Calculated properties

formula, symmetry, case, theory, remark, result, measured
BaMnOF4, Fdd2, -, PBE+U, -, "theoretical gap between filled and empty bands at the mesh's k-points, which can be wider than the band gap (0 if under 0.1 eV) 1.51 eV", -
HfO6SrTi2, R32, -, r2SCAN meta-GGA, doubtful, formation energy -3.19 eV/atom, -
TiVO4, Cmmm, +1% biaxial strain in the (010) plane, GGA-PBE, -, density of states within about 0.2 eV of the Fermi level 0.499 states/eV per atom; spin polarisation near the Fermi level 99.95 %; largest spin moment on one atom 1.081 μB, -
Cd3ZnSSe3, Cm, "+3% biaxial strain in the (001) plane, other dimensions held", GGA-PBEsol, doubtful, energy relative to the unstrained cell 15.36 meV/atom, -
InLiTe2, P3m1, +2.25% (0001) biaxial strain, PW91, -, lowest optical phonon at the zone centre (negative if imaginary) 30.31 cm⁻¹, -
C2SiTi, P6_3mc, under uniaxial strain of +1.6% in the [0001] direction, GGA-PBEsol, -, "energy relative to the unstrained cell 1.476 meV/atom; uniaxial stress, positive in tension 2.955 GPa", -
ClH, I4mm, under 3 GPa pressure, DFT-LDA, -, mean electron effective mass 0.50 m_e, -
HgS2Zn, P6_3mc, ordered P3m1 structure with 50% unlike-atom pairs, Stillinger-Weber (force field), -, volume 22.3 Å³/atom, -
Br6Cs2Sn, Fm-3m, -, GGA-PBE, without LO-TO splitting, highest zone-center phonon frequency 196 cm-1, "highest zone-centre phonon = 222 cm⁻¹ (298 K, nu3 (t1u) mode)"
Ge3Hf3N8, P-6, "under biaxial strain of -3% in the (0001) plane, other dimensions fixed", GGA-PBE, -, mean electron effective mass 0.33 m_e, -
rutile-type F2Zn, -, -, r2SCAN meta-GGA, -, lowest optical phonon at the zone centre (negative if imaginary) 58.09 cm⁻¹; mean electronic relative permittivity 2.417; long-wavelength refractive index (mean over directions) 1.555; birefringence (extraordinary less ordinary index) 0.032, "refractive index = 1.497 (rutile, single crystal)"
Cu3LiO2, R-3m, -, GGA-PBEsol, -, theoretical band gap 1.24 eV, -
half-Heusler BiCoZr, -, +1.5% (110) biaxial strain, r2SCAN meta-GGA, -, volume 20.1 Å³/atom, -
Al2O3, R-3, -3% (0001) biaxial strain, GGA-PBE, -, mean electron effective mass 0.40 m_e, -
beta-cristobalite SiO2, I-42d, -, PBE+D4, -, volume 14.3 Å³/atom, SiO2 (P3221): volume = 12.56 Å³/atom (diffraction)
GeO4Si, P2_1, under uniaxial strain of +1.6% in the [001] direction, RPBE+D3, doubtful, hole mass (harmonic mean over directions) 2.721 m_e, -